We ran optB88-vdW on tetragonal GaInLi2Se4 (I-4) (under 6 GPa pressure) and found that its volume is 22.3 Å³/atom.
We ran r2SCAN+SOC on MgInAl (Imma) and found that its volume is 22.3 Å³/atom.
We ran DFT-LDA on monoclinic CdK2STe2Zn (Cm) and found that its volume is 29.5 Å³/atom.
We ran r2SCAN+D4 on bismoclite (BiClO) and found that its volume is 18.7 Å³/atom. When it is measured, the volume is 18.52 Å³/atom (diffraction).
When trigonal CuTe2Y (P3m1) is calculated with r2SCAN meta-GGA, the volume is 28.2 Å³/atom.
We ran GGA-PBEsol on tetragonal Co2Cu2NiPt (P4/mmm) (-1% isotropic strain within the (001) plane) and found that its volume is 11.5 Å³/atom.
We ran HSE06 hybrid DFT on orthorhombic Mo3NbTaW (Cmm2) and found that its volume is 16.2 Å³/atom.
We ran GGA-PBEsol on Ca3SiO5 (P-43m) and found that its volume is 13.5 Å³/atom. When Ca3SiO5 (Cm) is measured, the volume is 13.36 Å³/atom (diffraction).
We ran GGA-PBEsol on rhombohedral STeZn2 (R3m) and found that its volume is 23.4 Å³/atom.
We ran vdW-DF3-opt1 on cubic Ga2LaSc (Fm-3m) and found that its volume is 22.1 Å³/atom.
When orthorhombic IrNiPt2Ta2Zn2 (C222) is calculated with CHGNet 0.3.0 (machine-learned potential), the volume is 15.1 Å³/atom.
We ran r2SCAN meta-GGA on trigonal BiTl4 (P-3m1) and found that its volume is 30.7 Å³/atom.
We ran PET-OMat-S (machine-learned potential) on orthorhombic AgAlScSn (Pmmm) and found that its volume is 19.8 Å³/atom.
We ran r2SCAN meta-GGA on tetragonal AgCl3Na2 (I4/mmm) and found that its volume is 21.7 Å³/atom.
We ran PET-OMat-S (machine-learned potential) on hexagonal Al2CaPt3 (P6/mmm) and found that its volume is 18.0 Å³/atom.
When trigonal PtS2Se2Ti (P-3m1) (under 6 GPa pressure) is calculated with r2SCAN+rVV10, the volume is 18.3 Å³/atom.
When tetragonal SiTiZn2 (P4/mmm) is calculated with r2SCAN meta-GGA, the volume is 14.0 Å³/atom.
We ran r2SCAN meta-GGA on trigonal BeCd3S2Te2 (P3m1) (under 6 GPa pressure) and found that its volume is 24.6 Å³/atom.
We ran r2SCAN meta-GGA on SrCa3Hg8 (Cm) (remark: doubtful) and found that its volume is 26.0 Å³/atom.
When Sr2SnO4 (Cmce) (at 2.5 GPa) is calculated with MACE-MPA-0 (machine-learned potential), the volume is 15.0 Å³/atom.
When rhombohedral HfO6Pb2Zr (R3) is calculated with GGA-PBEsol, the volume is 16.4 Å³/atom.
When orthorhombic AlInSc4 (Amm2) is calculated with r2SCAN meta-GGA, the volume is 22.2 Å³/atom.
We ran SevenNet-l3i5 (machine-learned potential) on tetragonal BeTe (P4_2/mnm) (-1% uniaxial deformation along [110]) and found that its volume is 23.8 Å³/atom.
When Ti3Fe3Ir3InGa2 (Imm2) is calculated with r2SCAN+rVV10, the volume is 13.6 Å³/atom.